compound; symmetry; case; functional; remark; result; lab value
Ca2LaRuO6; #148; keeping the Sr2LaRuO6 lattice; r²SCAN; -; calculated electronic band gap 1.18 eV; -
K2BiAsSnS6; #143; biaxial ε∥ = +1%, (0001) plane; r²SCAN; -; me* 0.63 m₀; -
cubic BaTiO3; -; -; PBE; -; bulk elastic modulus 163 GPa; bulk modulus 200 GPa (cubic perovskite)
ordered Sn0.5Ge0.5S1.5Se0.5; #1; biaxial ε∥ = +3%, (001) plane; rSCAN; -; "strain energy 1.657 meV/atom; average in-plane stress (tensile positive) 0.352 GPa"; -
CuAu-I-type MnPt; -; biaxial ε∥ = +2%, (001) plane; PBE; doubtful: the run may have ended in a false, metastable or unconverged electronic or spin state; "near-Fermi-level density of states (DOS, window half-width ≈ 0.4 eV) 0.426 states/eV per atom; maximum atom-resolved spin moment 4.119 Bohr magnetons; strain energy 5.824 meV/atom; average in-plane stress (tensile positive) 3.091 GPa"; unstrained MnPt (P4/mmm): ordered moment 4.3 μB (for Mn, atomically ordered)
AgCl; #186; -; LDA; -; direction-averaged hole mass mh (harmonic mean) 0.670 m₀; -
CoPt; #194; ferromagnetic (0001) sheets with alternating magnetization; TPSS; -; "near-Fermi-level density of states (DOS, window half-width ≈ 0.4 eV) 1.419 states/eV per atom; maximum atom-resolved spin moment 1.787 Bohr magnetons"; CoPt (CuAuI type, P4/mmm): ordered moment 1.6 μB (for Co, ordered)
AlTaC2; P63mc; -; PBEsol; -; softest optical mode frequency at q = 0 (negative if unstable) 77.53 cm-1; -
Ge2SbInS5; #156; -; r2SCAN+rVV10; -; "mass density 4.519 g/cm³; average nearest-neighbour interatomic distance 2.579 Å; length of lattice vector a 3.796 Å; c lattice constant 31.93 Å; first-shell ⟨d⟩ at the S site 2.742 Å"; -
vacancy-ordered double perovskite Cs2PtCl6; -; under uniaxial strain of +1% in the [111] direction; PBEsol; -; "direction-averaged hole mass mh (harmonic mean) 3.308 m₀; strain energy 0.090 meV/atom; uniaxial stress (tension positive) 0.186 GPa"; -
NbPtS4; P2/m; at 1 GPa; PBE+D3(BJ); -; "length of lattice vector a 5.341 Å; unit cell dimension b 3.482 Å; c lattice constant 5.918 Å; mass density 6.280 g/cm³; average nearest-neighbour interatomic distance 2.419 Å; shortest center-to-vertex distance in the Nb coordination polyhedron 2.435 Å"; -
red HgI2; -; biaxial ε∥ = +2.4%, (001) plane; PBE+D3(BJ); -; V/N 40.5 Å3/atom; unstrained HgI2 (P42/nmc): volume 39.46 Å³/atom (diffraction)
Ta3WC4; #12; biaxial ε∥ = -3%, (001) plane; PBE; -; calculated electronic band gap 0.00 eV; -
Sr2HfSnO6; #87; -; B3LYP; -; calculated minimum direct band gap 5.924 eV; -
PbSiBi2; R3m; -; PBEsol; -; "near-Fermi-level density of states (DOS, window half-width ≈ 0.2 eV) 0.418 states/eV per atom; Fermi velocity averaged over the Fermi surface 5.919 10⁵ m/s"; -
MoRuSi; #189; -; PBEsol; without LO-TO splitting; highest-frequency Γ mode without LO–TO splitting 458 cm-1; -